DFT results

We ran MACE-MPA-0 (machine-learned potential) on AlTiNbO₆ [P4₂nm] (+2% uniaxial strain along [110]) and found that its cell volume per atom is 11 A^3/atom.
When Os₂MgZn₄Ga [R3̄m] is calculated with PET-OMAD-S (machine-learned potential), the cell volume per atom is 14 A^3/atom.
We ran PBE+D3 on ordered InTe₀.₃₇₅Se₀.₃₇₅S₀.₂₅ [Pm] and found that its cell volume per atom is 32 A^3/atom.
In the lab, unstrained CoSi2 (Fm-3m) shows a volume of 12.87 Å³/atom (diffraction). We ran LDA on fluorite-type cobalt disilicide (+0.8% biaxial strain in the (110) plane) and found that its cell volume per atom is 12 A^3/atom.
When SnSi7C8 [P3m1] is calculated with r2SCAN, the cell volume per atom is 11 A^3/atom.
When InScO₃ [P2/m] is calculated with PBEsol, the cell volume per atom is 12 A^3/atom.
When LaCu₃Pt₂ [P6/mmm] (+0.8% uniaxial strain along [1-100]) is calculated with PET-OMat-S (machine-learned potential), the cell volume per atom is 17 A^3/atom.
We ran SevenNet-l3i5 (machine-learned potential) on Hf₂RuN₃ [P3̄m1] and found that its cell volume per atom is 11 A^3/atom.
We ran PET-OMAD-S (machine-learned potential) on ordered Hf₀.₂₅Zr₀.₂₅Ti₀.₅Si [Pm] (+1.5% uniaxial strain along [001]) and found that its cell volume per atom is 16 A^3/atom.
We ran SevenNet-0 (machine-learned potential) on Cu₂CdSiO₄ [P3̄m1] and found that its cell volume per atom is 12 A^3/atom.
When GaAlO₃ [P2₁] is calculated with PBE, the cell volume per atom is 14 A^3/atom.
When wurtzite aluminum phosphide [P6₃mc] is calculated with r²SCAN+D4, the cell volume per atom is 20 A^3/atom.